First-principles data

In the lab, Ca (Fm-3m) shows a volume of 43.93 Å³/atom (298 K, diffraction). We ran r2SCAN on Ca (P63/mmc, hexagonal) and found that its volume is 43.3 Å³/atom.
We ran r2SCAN on Cu4TeS3 (Pmn21, orthorhombic) and found that its volume is 18.9 Å³/atom.
We ran r2SCAN+rVV10 on Cs2Li2PaTe4 (C2/m, monoclinic) and found that its volume is 35.7 Å³/atom.
We ran r2SCAN+U on Cr2PaSbO8 (I-4m2, tetragonal) and found that its volume is 13.3 Å³/atom.
We ran r2SCAN+rVV10 on SrSn2Bi2 (P21/m, monoclinic) and found that its volume is 31.5 Å³/atom.
We ran r2SCAN on PdPtSn (P63/mmc, hexagonal) and found that its volume is 17.0 Å³/atom.
When EuLu2Po4 (P2/m, monoclinic) is calculated with r2SCAN+rVV10, the volume is 36.4 Å³/atom.
When Cu2Au6Zn (P42/mnm, tetragonal) is calculated with r2SCAN, the volume is 15.8 Å³/atom.
When K2PbGeBr6 (R3) is calculated with r2SCAN+rVV10, the volume is 34.5 Å³/atom.
When Cs2Li2PuS4 (C2/m, monoclinic) is calculated with r2SCAN+rVV10, the volume is 25.7 Å³/atom.
When La6Mg23Ge (Fm-3m) is calculated with r2SCAN, the volume is 26.3 Å³/atom.
When Tl2Cu2NiF6 (C2/m, monoclinic) is calculated with r2SCAN+U, the volume is 14.9 Å³/atom.
When Cs2HfI4Br2 (C2/m, monoclinic) is calculated with r2SCAN+rVV10, the volume is 40.2 Å³/atom.
We ran r2SCAN on Sc3Au2Ga3 (Cmcm, orthorhombic) and found that its volume is 18.8 Å³/atom.
We ran r2SCAN+rVV10 on Tl4CaBr6 (R-3c, rhombohedral) and found that its volume is 33.6 Å³/atom.
We ran r2SCAN+U on SrCaV(PO4)2 (P-1) and found that its volume is 12.7 Å³/atom.